DFT results

Gd₂Si₂O₇ (gadolinium pyrosilicate) in Pnma by r2SCAN, with HSE06's ε∞ → static relative permittivity 10.2
CdInSbTe in R3m by HSEsol → static relative permittivity 12.6
Mg6SiO8 in Fm-3m by DFT (PBEsol) → static relative permittivity 8.7
Ba₄Ta₂O₉ in P6̄ by r2SCANh → static relative permittivity 16.1
NbO(AsO₄) in Cc by r2SCAN meta-GGA → static relative permittivity 13.4
CuBSeS in Cc by r2SCANh → static relative permittivity 8.8
LiNb3O8 in P21/c by HSE06 hybrid DFT → static relative permittivity 35.0; vs observed: static permittivity = 34 (ceramic, at microwave frequency)
YCrO3 in Pnma by r2SCAN+U, with HSE06's ε∞ → static relative permittivity 15.9; vs observed: static permittivity = 21.7 (polycrystal, impedance spectroscopy)